PBEsol predicts that In2Ni2Sr (#139) has an in-plane ρλ product of 9.784 10⁻¹⁶ Ω m², a bulk resistivity × MFP, c direction of 13.65 10⁻¹⁶ Ω m², a polycrystalline Poisson's ratio ν (Hill average) of 0.341, a speed of sound (longitudinal, polycrystalline) of 4.010 km s⁻¹, a shear sound speed (polycrystalline) of 1.971 km s⁻¹ and a Debye temperature from elastic constants of 241.7 K. PBEsol gives L10 AlTi a volume per atom of 16 A^3/atom. mBJ predicts that 2H-CuScO2 (+2.25% shear, axes [0001] and [11-20]) has a theoretical lowest direct band-gap energy E_dir of 2.458 eV. Experiment gives unstrained CuScO2 (3-layer polytype, R-3m) an optical gap of 3.88 eV (powder, UV-vis absorption spectra). r2SCAN50 gives Au2MgO4 (#88) a theoretical lowest direct band-gap energy E_dir of 6.174 eV. r2SCAN gives ZnIrBa2N (#123) (uniaxial [110] strain of -2%) a theoretical VBM–CBM gap of 0.0 eV. HSE12s gives ordered SnS0.4Te0.6 (#8) (-2% isotropic strain within the (001) plane) a theoretical VBM–CBM gap of 0.0 eV. HSE06 predicts that Co2IrNb (#123) (+1.6% isotropic strain within the (110) plane) has a minimum optical phonon frequency ω_min at the Γ point (imaginary modes negative) of 146.3 1/cm. PET-OMat-S (machine-learned potential) predicts that CuAuV3 (#107) has a volume per atom of 14 A^3/atom.